First-principles data

Task: estimate the r2SCAN meta-GGA result for a (110) slab of chalcopyrite MgSiAs2.
Answer: surface energy γ 0.7 J m⁻²

Task: estimate the Boltzmann equation in the hybrid HSE06 result for half-Heusler YNiBi in F-43m.
Answer: off-diagonal share of the lattice thermal conductivity at 300 K in an HSE06 BTE calculation 0.85 %, ratio of maximum to minimum directional lattice thermal conductivity at 300 K from the Boltzmann transport equation with HSE06 1.00, HSE06-BTE phonon thermal conductivity at 300 K, minimised over all directions 7.65 W/mK, mean ratio of phonon linewidth to phonon frequency at 300 K from the Boltzmann equation with HSE06 force constants 0.72 % and Tr(κph)/3 at 300 K at the HSE06 level 7.65 W/mK

Q: What does r2SCAN meta-GGA give for the (001) surface of AgNiPd2O6 in C2/m (remark: may be polar)?
A: The surface energy γ is 0.6 J m⁻².

Task: estimate the r2SCAN meta-GGA result for Sm3Mg2In in P-3m1.
Answer: mean atomic volume 28 A^3/atom

Q: What does r2SCAN meta-GGA give for Ti5Nb3 in P4/mmm?
A: The formation enthalpy is 0.1 eV atom⁻¹.

Task: estimate the r2SCAN meta-GGA result for Ca3PbSe4 in Pmmm.
Answer: electronic contribution to the dielectric constant from r2SCAN 6.79

Q: What does HSE06, on the structure from r²SCAN+rVV10 give for PdSeS in P212121?
A: The electronic contribution to the relative permittivity at the HSE06 level is 10.51.

Task: estimate the HSE06, on the structure from r²SCAN+U result for Mg3FeO4 in C2/m.
Answer: high-frequency dielectric constant 3.37

Q: What does r²SCAN, of the electrons alone, at long wavelengths give for ZrSn2O6 in P-31m?
A: The Δn is 0.056 and the optical refractive index is 2.081.

Task: estimate the Meep, on r²SCAN result for Fe2Pd5 in C2/c.
Answer: dense-line contrast of the mask 93.8 % and mask ΔBF between two pitches 14.0 nm

Task: estimate the r2SCAN meta-GGA result for ZrCu2Zn in Fm-3m.
Answer: r2SCAN square-wire resistivity ρ (w = 8 nm, T = 300 K, any SOC correction included) 34.6 uOhm cm, τ_Drude (300 K, r2SCAN, SOC-corrected where applicable) 11.9 fs, phonon-limited electrical resistivity at 77 K from the Ziman formula 3.94 uOhm cm, r2SCAN plasma energy including any spin-orbit correction 4.46 eV, relative increase in electron-phonon resistivity with temperature at 300 K in r²SCAN (spin-orbit correction included, if any) 0.351 % per K and resistivity anisotropy ρ_max/ρ_min (r2SCAN, with any spin-orbit correction) 1.00

Q: What does r²SCAN with independent particles and HSE06's gap, at long wavelengths give for Li5AsSe4Br2 in Amm2?
A: The zero-frequency birefringence at the independent-particle level is 0.081 and the static refractive index in the independent-particle approximation is 2.20.

Task: estimate the r2SCAN meta-GGA result for a (311) slab of Sc2Al3 in Fdd2.
Answer: surface energy γ 1.5 J m⁻²

Q: What does r²SCAN, from the optical spectrum give for CoCuAl3 in P3m1 (wavelength: 633, thickness: 10)?
A: The ωp,intra is 4.74 eV.

Q: What does HSE06 with spin-orbit coupling where it matters, at 300 K give for In5Se5Br in Pmn21?
A: The m*_DOS,e (HSE06) is 0.87 m_e.

Task: estimate the HSEsol result for ZnSc2S4 in Fd-3m.
Answer: calculated smallest direct gap 1.43 eV, crystal density 3.34 g cm⁻³ and energy relative to competing phases 2 meV/atom
In the lab, it shows a band gap of 2.07 eV (powder, diffuse reflectance).